monoclinic CuMn3Ag2 in Pm by r2SCAN -> volume 15.3 Å³ per atom
Sr2AgTl in P21/m by PET-OMat-S (machine-learned potential) (remark: doubtful: it relaxed to a cell whose proportions differ from the given one's by over 8%) -> bulk modulus 25 GPa
cubic NbC, under biaxial strain of +0.8% in the (110) plane by MS-PBEl -> volume 11.3 Å³ per atom; vs lab value: unstrained NbC (Fm-3m): volume = 11.16 Å³/atom (diffraction)
HfCuPb in Pnma by PBEsol -> volume 18.9 Å³ per atom
rhombohedral Mg2AlTaO6 in R3 by r2SCAN -> elastic Debye temperature 681.7 K
cubic Ti15Ru in Pm-3m by r2SCAN -> volume 16.9 Å³ per atom
monoclinic Y4H11F in Cm by r²SCAN+D3(BJ) -> volume 9.7 Å³ per atom
tetragonal BaPtHgGa2 in I-4m2 by vdW-DF2 (remark: doubtful: it relaxed to a cell whose proportions differ from the given one's by over 8%) -> volume 27.3 Å³ per atom
rhombohedral YCuF6 in R-3 by SevenNet-l3i5 (machine-learned potential) -> lowest optical phonon at the zone centre (negative if imaginary) 80.63 cm⁻¹
monoclinic PbLaFeSnO6 in Pc by CAM-B3LYP (remark: not the ground state) -> calculated band gap 5.73 eV
tetragonal Ba4Cu8SnBiAs6 in I-42m, in the unit cell of Ba4Ag8SnBiAs6 by r2SCAN -> density of states within about 0.4 eV of the Fermi level 0.362 states/eV per atom
hexagonal Y3PdNiCuSi3 in P-6, under biaxial strain of -1.2% in the (0001) plane by r2SCAN -> density of states within about 0.2 eV of the Fermi level 0.296 states/eV per atom, energy relative to the unstrained cell 2.330 meV/atom, mean in-plane stress, positive in tension -1.863 GPa
cubic CrCu3 in Pm-3m by HSE06 (remark: not the ground state) -> calculated band gap 0.00 eV
tetragonal LaZr2Pd2 in I4/mmm by BEEF-vdW -> formation energy -0.42 eV per atom
Au6CdBi in Pmm2 by PET-MAD-S 1.6 (machine-learned potential) -> volume 19.5 Å³ per atom
CaCdCu4O6 in Pmm2, +0.5% biaxial strain in the (001) plane by r2SCAN -> reflectance at 589 nm 18.40 %, refractive index at 589 nm 1.910, extinction coefficient at 589 nm 0.946, refractive index at 193 nm 1.803, extinction coefficient at 193 nm 0.921
tetragonal Y3Os2Au in P4/mmm by PET-OMat-S (machine-learned potential) -> shear modulus (Hill average) 40.51 GPa, Young's modulus (Hill average) 107.2 GPa, elastic constant C11 177.4 GPa, elastic constant C12 64.09 GPa, elastic constant C13 73.18 GPa, elastic constant C33 137.7 GPa
trigonal Mo3Co4Sn2 in P-3m1 by SCAN+rVV10 -> density of states within about 0.2 eV of the Fermi level 0.497 states/eV per atom, spin polarisation near the Fermi level 35.01 %, largest spin moment on one atom 1.620 μB
trigonal Eu2GeN2O2 in P-3m1 by PBEsol+SOC -> magnetic moment 1.70 μB per atom
rhombohedral LaFCl2 in R3m by HSE06+D3 -> hole mass (harmonic mean over directions) 1.232 m_e
trigonal Ba2SnTe3 in P-3m1 by PET-OMat-S (machine-learned potential) -> volume 40.7 Å³ per atom
tetragonal Sc3ZrPd2 in P4/mmm by SOGGA11 -> density of states within about 0.2 eV of the Fermi level 0.985 states/eV per atom
tetragonal HfMn2Ni9 in I4/mmm, I4/mmm-ordered, unlike-pair fraction 67% by PBEsol -> formation energy -0.20 eV per atom
monoclinic AgCu2Sn4 in C2/m by PBEsol -> density of states within about 0.2 eV of the Fermi level 0.360 states/eV per atom
RbNaZnS2 in C2/c by r2SCAN -> hole mass (harmonic mean over directions) 0.996 m_e
Sc8Si4TeSe3 in R-3m by PBEsol -> shear modulus (Hill average) 42.10 GPa, Young's modulus (Hill average) 107.5 GPa, elastic constant C11 126.0 GPa, elastic constant C12 49.46 GPa, elastic constant C13 60.26 GPa, elastic constant C33 129.2 GPa
monoclinic PdV2S2Se4 in C2/m by PBEsol+DMFT -> largest lasting moment of a d shell in the paramagnet 0.110 μB, largest instantaneous moment of a d shell 1.782 μB, mass enhancement of the quasiparticles 1.134
ZrPt2S3Se3 in P3m1 by r2SCAN (remark: doubtful: it includes the strain energy of another functional's geometry) -> formation energy -0.81 eV per atom
orthorhombic BaScCuSe3 in Cmcm, uniaxial [100] strain of +3%, laterally clamped by HSE06 -> calculated smallest direct gap 1.900 eV
trigonal Ti3Pt2NiSi3 in P3m1, uniaxial strain ε = -2% along [11-20] by B3PW91 -> calculated band gap 1.69 eV
rhombohedral KGdTe2 in R-3m by HSE06 -> largest spin moment on one atom 6.887 μB
tetragonal BaPr2Sc2O7 in I4/mmm by r2SCAN -> magnetic moment 0.33 μB per atom